MgPd2Ga [P4/mmm]
functional: PET-OMat-S (machine-learned potential)
formation energy per atom: -0.70 eV/atom

LaYAg2 [P4/mmm]
functional: PET-OMat-S (machine-learned potential)
formation energy per atom: -0.31 eV/atom

ZrVGe [P4/nmm, tetragonal]
functional: PET-OMAD-S (machine-learned potential)
formation energy per atom: -0.73 eV/atom

FrRuF6 [R-3m, rhombohedral]
functional: PBEsol
formation energy per atom: -2.14 eV/atom

Pb4MgTeSe4 [I4/m, tetragonal]
functional: HSE06
remark: doubtful: it includes the strain energy of another functional's geometry
formation energy per atom: -0.69 eV/atom

MnGa4 [Im-3m, cubic]
functional: r2SCAN
formation energy per atom: -0.15 eV/atom

ordered In0.6Ga0.2Al0.2N [R3m, rhombohedral]
functional: WC
remark: doubtful: it includes the strain energy of another functional's geometry
formation energy per atom: -0.46 eV/atom

Al2GeO5 [Cmcm]
functional: PBEsol
formation energy per atom: -2.55 eV/atom

Pt3Cu5 [R-3m, rhombohedral]
functional: LAK
formation energy per atom: -0.19 eV/atom

Ba2Ag2In [Immm, orthorhombic]
functional: r2SCAN+SOC
formation energy per atom: -0.38 eV/atom

Mg3Ir2PtIn3 [P-62m, hexagonal]
functional: HSE06
formation energy per atom: -0.46 eV/atom

ordered Cs0.5Rb1.5KAs [P3m1, trigonal]
functional: WC
remark: doubtful: it includes the strain energy of another functional's geometry
formation energy per atom: -0.30 eV/atom

δ′-Ti2N
functional: MS2
remark: doubtful: it includes the strain energy of another functional's geometry
formation energy per atom: -1.35 eV/atom
experiment: Ti2N (P42/mnm): formation enthalpy = -397.4 kJ/mol (handbook value quoted as experimental)

Mn2NiSn [F-43m]
functional: PET-OMat-S (machine-learned potential)
remark: not the ground state
formation energy per atom: 0.02 eV/atom

Zr2Nb2CO3 [Cmmm]
functional: HSE06
remark: doubtful: it includes the strain energy of another functional's geometry
formation energy per atom: -1.68 eV/atom

ordered RhBiSe0.5S0.5 [P21, monoclinic]
functional: HSE06
formation energy per atom: -0.59 eV/atom